Simulation summary

* AlScY₂O₆ (P-6m2, hexagonal), at 3 GPa: MS2 me* 0.89 m_0
* Ti₃ZrO₈ (P2, monoclinic), uniaxial ε_[001] = +1.6%, ε⊥ = 0: PBEsol (remark: doubtful) me* 3.68 m_0
* Zn₃CdSe₂Te₂ (P-4m2, tetragonal): PBE me* 0.07 m_0
* GeSi2N4 (Pm): RPBE me* 0.40 m_0
* CuPb₂TeO₆ (I4/m, tetragonal), (001) plane strained biaxially by +1%: r2SCAN me* 1.38 m_0
* rock-salt CaTe (Fm-3m, cubic): PBEsol me* 0.36 m_0
* CsRbCl2 (P4/mmm): rSCAN me* 0.39 m_0
* TlI-type TlBr: GLLB-SC me* 0.32 m_0 [experiment: TlBr (cubic, Pm-3m): electron mass 0.5 m_e (polaron)]
* AlGa₃N₄ (Cm, monoclinic), under biaxial strain of +3% in the (100) plane, other dimensions fixed: LDA me* 0.19 m_0
* NiCdCl₄ (C2/m, monoclinic): r²SCAN+rVV10 (remark: doubtful) me* 2.68 m_0
* cubic TiSrO₃ (Pm-3m, cubic), at 6 GPa: PBEsol me* 0.52 m_0 [experiment: TiSrO3 (Pm-3m): electron mass 1.8 mₑ (roughly, a density-of-states mass, at light doping, below 9 K, from the electronic specific heat, on Nb-doped single crystals)]
* Sc₂LuLaO₆ (R32, rhombohedral), lattice parameters set to LaLuIn₂O₆ values: PBEsol me* 0.62 m_0
* HfO2 (Pca21), -1.5% biaxial strain in the (001) plane: PBE me* 2.16 m_0
* AlGa₆As₇ (R3m, rhombohedral): PBEsol me* 0.03 m_0
* 6H-SiC, (0001) plane strained biaxially by +1.5%: r2SCAN me* 0.43 m_0 [experiment: unstrained SiC (6H, P63mc): electron mass 0.61 m_e]
* TiHfSr₂O₆ (Amm2, orthorhombic), (001) plane strained biaxially by +1%: LDA me* 2.05 m_0
* orthorhombic TaLaO₄: PBEsol me* 1.48 m_0
* AlInSc₃N₅ (Cm, monoclinic): PBEsol me* 0.44 m_0
* PbAl2HfO6 (P4/mmm), at 2 GPa: r2SCAN me* 0.56 m_0
* K₄ClBr₃ (Cmmm, orthorhombic): PBE me* 0.36 m_0
* Mg3CdZn4O8 (Pm): r2SCAN me* 0.27 m_0
* ZrHfSr₂O₆ (I4/m, tetragonal): LDA me* 0.65 m_0
* h-BN (P63/mmc), -1.5% biaxial strain in the (0001) plane: r2SCAN me* 0.54 m_0
* CdMg₂Ge₃O₆ (Cm, monoclinic): rSCAN me* 0.52 m_0
* Al₂Cu₂Se₃Te (C2, monoclinic): PBEsol me* 0.11 m_0
* ZnCd₅Se₆ (R3, rhombohedral): GLLB-SC me* 0.10 m_0
* Ti₂ZrPb₃O₉ (Pm, monoclinic): PBEsol (remark: doubtful) me* 0.96 m_0
* YInSiGeO7 (P1): PBE me* 0.40 m_0
* MoWS₂Se₂ (Pm, monoclinic), (001) plane strained biaxially by -3%: LDA (remark: doubtful) me* 0.45 m_0
* rhombohedral CuScO₂, +0.75% shear deformation between [11-20] and [1-100]: PBE+U (remark: doubtful) me* 0.67 m_0
* AlGaN₂ (P3m1, trigonal), +1.5% [0001] uniaxial strain: PBEsol me* 0.22 m_0
* Sn₂HfSiO₈ (Pmmm, orthorhombic), under biaxial strain of +2% in the (001) plane, other dimensions fixed: r2SCAN me* 0.28 m_0